{"formula": "La4Ga2O9", "sg": "P21/c", "xc": "HSE06", "remark": "without LO-TO splitting", "ω_max(Γ) [1/cm]": 770}
{"formula": "Ca₅Cr₂N₇", "sg": "P-1, #2", "xc": "r²SCAN", "remark": "without LO-TO splitting", "ω_max(Γ) [1/cm]": 912}
{"formula": "BaGd₂O₄", "sg": "Pnma, #62", "xc": "r²SCAN", "remark": "without LO-TO splitting", "ω_max(Γ) [1/cm]": 562}
{"formula": "spinel ZnIn2O4", "sg": "Fd-3m", "xc": "r2SCAN0", "remark": "without LO-TO splitting", "ω_max(Γ) [1/cm]": 631}
{"formula": "scheelite KReO₄", "xc": "HSE06", "remark": "without LO-TO splitting", "ω_max(Γ) [1/cm]": 1029}
{"formula": "K₁₀Co₄O₉", "sg": "P1, #1", "xc": "r2SCAN+U", "remark": "without LO-TO splitting", "ω_max(Γ) [1/cm]": 650}
{"formula": "CuAu-ordered InGaP2", "sg": "P-4m2", "experiment": "InGaP2 (alloy, F-43m): highest zone-centre phonon = 372 cm⁻¹ (infrared transmission)", "xc": "B3LYP", "remark": "without LO-TO splitting", "ω_max(Γ) [1/cm]": 335}
{"formula": "CaFe₃Ti₄O₁₂", "sg": "Im-3, #204", "xc": "r2SCAN+U", "remark": "without LO-TO splitting", "ω_max(Γ) [1/cm]": 748}
{"formula": "BaZr₅O₁₁", "sg": "P2₁/c, #14", "xc": "r2SCANh", "remark": "without LO-TO splitting", "ω_max(Γ) [1/cm]": 805}
{"formula": "ordered Ge₀.₁₂₅Si₀.₈₇₅", "sg": "P-43m, #215", "xc": "r²SCAN", "remark": "without LO-TO splitting", "ω_max(Γ) [1/cm]": 507}
{"formula": "perovskite DyFeO₃", "experiment": "highest zone-centre phonon = 639.4 cm⁻¹ (powder, 80 K, Raman)", "xc": "r2SCAN+U", "remark": "without LO-TO splitting", "ω_max(Γ) [1/cm]": 654}
{"formula": "bixbyite Sc₂O₃", "experiment": "highest zone-centre phonon = 669 cm⁻¹ (powder, Raman)", "xc": "r²SCAN", "remark": "without LO-TO splitting", "ω_max(Γ) [1/cm]": 667}
{"formula": "sulvanite-type Cu₃TaSe₄", "sg": "P-43m, #215", "xc": "r2SCAN+rVV10", "remark": "without LO-TO splitting", "ω_max(Γ) [1/cm]": 281}
{"formula": "ZrNbO₄", "sg": "C2/m, #12", "xc": "r2SCANh", "remark": "without LO-TO splitting", "ω_max(Γ) [1/cm]": 833}
{"formula": "HfSnO₄", "sg": "P2/c, #13", "xc": "r2SCANh", "remark": "without LO-TO splitting", "ω_max(Γ) [1/cm]": 775}
{"formula": "Zn₂TiO₄", "sg": "P4₃22, #95", "experiment": "Zn2TiO4 (alloy, Fd-3m): highest zone-centre phonon = 721 cm⁻¹ (295 K, polarized Raman)", "xc": "HSE06", "remark": "without LO-TO splitting", "ω_max(Γ) [1/cm]": 728}
{"formula": "NaCa₃MgFeSi₄O₁₄", "sg": "P1, #1", "xc": "r2SCAN+U", "remark": "without LO-TO splitting", "ω_max(Γ) [1/cm]": 1038}
{"formula": "Al₅As₃S₃", "sg": "Cm, #8", "xc": "HSEsol", "remark": "without LO-TO splitting", "ω_max(Γ) [1/cm]": 436}
{"formula": "MgGeAs₂", "sg": "I-42d, #122", "xc": "r2SCAN+rVV10", "remark": "without LO-TO splitting", "ω_max(Γ) [1/cm]": 297}
{"formula": "tetragonal NaTaO₃", "xc": "r²SCAN", "remark": "without LO-TO splitting", "ω_max(Γ) [1/cm]": 921}
{"formula": "Na₂MgGeO₄", "sg": "Pc, #7", "xc": "r²SCAN", "remark": "without LO-TO splitting", "ω_max(Γ) [1/cm]": 788}
{"formula": "Cu₂MgSiSe₂S₂", "sg": "C2, #5", "xc": "r2SCANh", "remark": "without LO-TO splitting", "ω_max(Γ) [1/cm]": 474}
{"formula": "Sn₃WO₆", "sg": "R3, #146", "xc": "r²SCAN", "remark": "without LO-TO splitting", "ω_max(Γ) [1/cm]": 833}
{"formula": "Sr4Zr3O10", "sg": "Fmm2", "xc": "r²SCAN", "remark": "without LO-TO splitting", "ω_max(Γ) [1/cm]": 756}